Simulation summary

- hexagonal B5InN6 [No. 189]: GFN1-xTB (tight binding) (remark: doubtful: it relaxed to a cell whose proportions differ from the given one's by over 8%) me* 1.16 m0
- tetragonal FeMnPt6 [No. 123]: SevenNet-l3i5 (machine-learned potential) formation energy per atom -0.26 eV atom⁻¹
- trigonal AuKO6Se [No. 149]: PBEsol+D3 formation energy per atom -0.64 eV atom⁻¹
- orthorhombic Cd4Mg2SeTe5 [No. 25]: PBEsol+D3(BJ) mean atomic volume 31.5 Å³/atom
- monoclinic Hf2N2O [No. 15]: r2SCAN formation energy per atom -2.52 eV atom⁻¹
- monoclinic GeHfN8Si2Sn2 [No. 8]: MACE-MPA-0 (machine-learned potential) mean atomic volume 11.2 Å³/atom
- ZrTiTa2Si2 [Amm2]: r2SCAN density of electronic states g(E) within roughly 0.2 eV on either side of the Fermi level 0.761 states/eV per atom
- tetragonal CaHf2O7Sr2 [No. 107]: PBE me* 0.52 m0
- trigonal ordered Mg0.5Zn0.5O [No. 156]: r2SCAN+D4 (remark: doubtful: it includes the strain energy of another functional's geometry) formation energy per atom -2.33 eV atom⁻¹
- GaIn5Se2Te4, freestanding sheet, +3% in-plane biaxial strain: GLLB-SC calculated minimum direct band gap 2.082 eV
- orthorhombic AlLiP3Ta [No. 40]: PET-MAD-S 1.6 (machine-learned potential) formation energy per atom -0.44 eV atom⁻¹
- GdYSi4 [I-4m2]: LDA density of electronic states g(E) within roughly 0.2 eV on either side of the Fermi level 0.499 states/eV per atom, spin polarization around the Fermi energy -18.25 %, max. atomic spin moment ms 6.830 μB
- trigonal ordered W0.25Mo0.75N [No. 164], uniaxial [0001] strain of -0.75%: r2SCAN lattice parameter along the a axis 2.852 Å, cell length c 11.38 Å, volumetric mass density 10.93 g/cm3, mean distance to the closest neighbouring atom 2.159 Å, d_min(N–first shell) 2.136 Å, maximum distance from N to its first-shell neighbors 2.208 Å
- Gd2TiN3 [Immm]: SevenNet-0 (machine-learned potential) mean atomic volume 13.3 Å³/atom
- CoNi2Si6 [P-3m1], -4.5% biaxial strain in the (0001) plane: PET-OMat-S (machine-learned potential) strain energy 43.47 meV per atom, average of the two in-plane principal stresses (tension taken as positive) -12.96 GPa
- hexagonal ordered W0.5Mo0.5Se2 [No. 187], biaxially strained by +2% in the (0001) plane: GLLB-SC calculated minimum direct band gap 1.290 eV; vs measured: unstrained W0.5Mo0.5Se2 (alloy, P63/mmc): smallest direct gap 1.56 eV (optical absorption at room temperature)
- NaCl-type ErSb, biaxially strained by +1% in the (111) plane: RPBE density of electronic states g(E) within roughly 0.2 eV on either side of the Fermi level 4.097 states/eV per atom, average electron speed at the Fermi level 0.637 10⁵ m/s, spin polarization around the Fermi energy -93.25 %, max. atomic spin moment ms 2.697 μB; vs measured: unstrained ErSb (Fm-3m): ordered moment 7 μB (for Er)
- rhombohedral Al2GaO6Sc [No. 146], biaxially strained by -2% in the (0001) plane: PBEsol calculated minimum direct band gap 5.021 eV
- MnAlBO4 [Ccc2]: PBE+U lattice parameter along the a axis 8.080 Å, unit cell dimension b 14.69 Å, cell length c 5.733 Å
- orthorhombic AlGa2Sb3 [No. 44]: PET-MAD-S 1.6+D3(BJ) (machine-learned potential) (remark: without LO-TO splitting) maximum zone-center phonon frequency (no LO-TO splitting) 321 cm-1
- GaAl2As2Sb [Imm2]: PBEsol formation energy per atom -0.29 eV atom⁻¹
- monoclinic FeNaO6Sn2 [No. 15], biaxially strained by -1.6% in the (001) plane: r2SCAN (remark: not the ground state) maximum distance from Fe to its first-shell neighbors 2.099 Å, lattice strain perpendicular to the (001) planes 1.825 %
- trigonal ordered Cd0.5Hg0.5S [No. 156], uniaxial [11-20] strain of +1%: PET-OMat-S (machine-learned potential) mean atomic volume 26.7 Å³/atom
- Pb2CdSeTe2 [I4mm], +1% biaxial strain in the (001) plane: r2SCAN (remark: doubtful) density of electronic states g(E) within roughly 0.2 eV on either side of the Fermi level 0.033 states/eV per atom
- MoS4V, freestanding sheet, -1.6% in-plane uniaxial strain perpendicular to the shortest lattice vector: PW91 density of electronic states g(E) within roughly 0.2 eV on either side of the Fermi level 0.527 states/eV per atom
- tetragonal HfO8Si2Zr [No. 119], biaxially strained by -1.5% in the (001) plane: optB88-vdW mean atomic volume 10.7 Å³/atom
- orthorhombic Rb2Se3 [No. 36], uniaxial [010] strain of -0.75%: PBEsol maximum distance from Rb to its first-shell neighbors 3.921 Å, average transverse strain 0.221 %
- trigonal Cl3CuLi2 [No. 164]: PBEsol volumetric mass density 3.159 g/cm3, mean distance to the closest neighbouring atom 2.517 Å, lattice parameter along the a axis 3.592 Å, cell length c 8.646 Å, average distance from the Cl site to its 6 nearest neighbors 2.525 Å
- tetragonal PTa [No. 109]: rSCAN (remark: doubtful: it includes the strain energy of another functional's geometry) energy per atom referenced to the WC-type structure -6.08 meV per atom
- monoclinic Al5Cu3FeNi [No. 8]: PBE lattice parameter along the a axis 7.060 Å, unit cell dimension b 4.068 Å, cell length c 9.930 Å, angle β between the conventional lattice vectors a and c 90.00 degrees
- HfTi2Ta3N6 [Pmm2], +1.5% uniaxial strain along [001]: PBE maximum distance from Ti to its first-shell neighbors 2.284 Å, average transverse strain -0.448 %
- hexagonal CdS: PBE+D3(BJ) calculated minimum direct band gap 1.063 eV; vs measured: band gap 2.42 eV